DFT (r2SCAN) gives PtSi (Pmmn, No. 59) (on the lattice of NiSi) a bulk modulus of 586 GPa. HSE06+D3(BJ) predicts that ordered Bi$_{2}$SbTe$_{2.5}$Se$_{0.5}$ (P3m1, No. 156) (remark: doubtful: the gap is so narrow that the bands may be crossed or inverted) has a theoretical smallest direct gap of 0.137 eV. PBE0@PBE predicts that ordered MoSe$_{0.5}$Te$_{1.5}$ (P$\bar{6}$m2, No. 187) (+0.5% biaxial strain in the (0001) plane) has a theoretical band gap of 1.38 eV. DFT-LDA gives Pb$_{2}$RbKO$_{3}$ (R$\bar{3}$m, No. 166) a mean electron effective mass of 0.29 m_e. DFT (PBEsol) predicts that GeSi$_{2}$O$_{6}$ (C2, No. 5) (-2.4% biaxial strain in the (001) plane) has a volume of 12.6 Å³/atom. DFT (PBE) predicts that GaAl2N3 (Immm) (+2% biaxial strain in the (001) plane) has a theoretical band gap of 2.24 eV. Experiment gives GaAl2N3 (alloy, P63mc) a band gap of 4.87 eV (film, optical transmittance and reflectance). r²SCAN+D3(BJ) gives alpha-BeI2 (Ibam) a theoretical smallest direct gap of 4.583 eV. HSE06@PBE gives Dion–Jacobson layered perovskite Nb$_{2}$LaCsO$_{7}$ (+1% uniaxial strain along [100]) a theoretical band gap of 3.48 eV. r²SCAN+rVV10 gives 1T-PdS$_{2}$ (P$\bar{3}$m1, No. 164) a density of states within about 0.2 eV of the Fermi level of 0.240 states/eV per atom and a mean Fermi velocity of 3.747 10⁵ m/s. PET-OMat-S (machine-learned potential) gives ordered Sn$_{0.2}$Si$_{0.8}$C (R3m, No. 160) a volume of 11.6 Å³/atom. MACE-MPA-0 (machine-learned potential) gives ordered In$_{0.5}$GaAl$_{0.5}$S$_{3}$ (R3, No. 146) (remark: without LO-TO splitting) a highest zone-center phonon frequency of 333 cm-1. DFT-LDA gives VSe$_{2}$ (P$\bar{3}$m1, No. 164) (on the lattice of HfSe2) a net magnetic moment of 0.36 μB/atom. PBE+D3(BJ) gives ordered SnS$_{0.5}$Se$_{1.5}$ (P3m1, No. 156) a hole mass (harmonic mean over directions) of 0.696 m_e. PBE+D3 gives SnPI (Cm) a hole mass (harmonic mean over directions) of 0.629 m_e. DFT (PBEsol) gives cubic perovskite AlBiO$_{3}$ (Pm$\bar{3}$m, No. 221) (at 6 GPa) a volume of 10.3 Å³/atom. DFT (PBEsol) gives Sc3Al2N5 (C2/m) a hole mass (harmonic mean over directions) of 0.419 m_e. PET-OMat-S (machine-learned potential) gives ordered Cd$_{0.5}$Zn$_{0.5}$S$_{0.5}$Se$_{0.5}$ (R3m, No. 160) (+1% biaxial strain in the (0001) plane) a volume of 25.2 Å³/atom. DFT (PBEsol) predicts that GaAgC (F$\bar{4}$3m, No. 216) (remark: doubtful) has a density of 7.739 g/cm³. hybrid DFT (HSE06) predicts that CoKF$_{3}$ (P4/mmm, No. 123) has a largest spin moment on one atom of 2.784 μB. Experimentally, CoKF3 (P4/mmm) has an ordered moment of 3.33 μB (powder, for Co, neutron diffraction). r²SCAN+rVV10 gives VMo$_{2}$WSO$_{7}$ (Cm, No. 8) (remark: doubtful: it includes the strain energy of another functional's geometry) a formation energy of -1.96 eV/atom. DFT-LDA predicts that Cd2HgF6 (Immm) (+2% biaxial strain in the (100) plane) has a volume of 13.0 Å³/atom. DFT (r2SCAN) gives elpasolite LaLiCs$_{2}$Cl$_{6}$ (Fm$\bar{3}$m, No. 225) (+1.5% shear strain between [001] and [110]) a static dielectric constant of 10.0. DFT (PBEsol) gives Ge7Sn (P3m1) a volume of 24.3 Å³/atom. DFT-LDA predicts that PtHfS$_{4}$ (P2/m, No. 10) (remark: doubtful: it includes the strain energy of another functional's geometry) has a formation energy of -1.01 eV/atom. HSE06@PBE gives Tl$_{3}$ClBr$_{2}$ (P$\bar{6}$m2, No. 187) a theoretical band gap of 2.38 eV. DFT-LDA predicts that Mo$_{2}$WNbSe$_{8}$ (P$\bar{6}$m2, No. 187) (+1.5% uniaxial strain along [1-100]) has a density of states within about 0.4 eV of the Fermi level of 0.229 states/eV per atom. DFT-LDA predicts that ZrCr4Nb3N8 (R3m) (at 10 GPa) has a net magnetic moment of 0.40 μB/atom. DFT (PBEsol) gives ordered Sc$_{0.5}$In$_{0.5}$N (R$\bar{3}$m, No. 166) a mean electron effective mass of 0.69 m_e. LDA+U predicts that ZnO (P4/mmm, No. 123) (-3% biaxial strain in the (001) plane) has a volume of 12.7 Å³/atom. When unstrained ZnO (P63mc) is measured, the volume is 11.90 Å³/atom (293 K, diffraction). PBE+U predicts that K2CoZnF6 (P4/mmm) has a lattice constant a of 4.094 Å and a lattice constant c of 8.357 Å. DFT-LDA predicts that ordered Mg$_{0.375}$Zn$_{0.625}$O (C2, No. 5) has a theoretical band gap of 1.60 eV. DFT (PBEsol) predicts that InSc$_{2}$YN$_{4}$ (I$\bar{4}$m2, No. 119) (remark: doubtful) has a static dielectric constant of 71.3.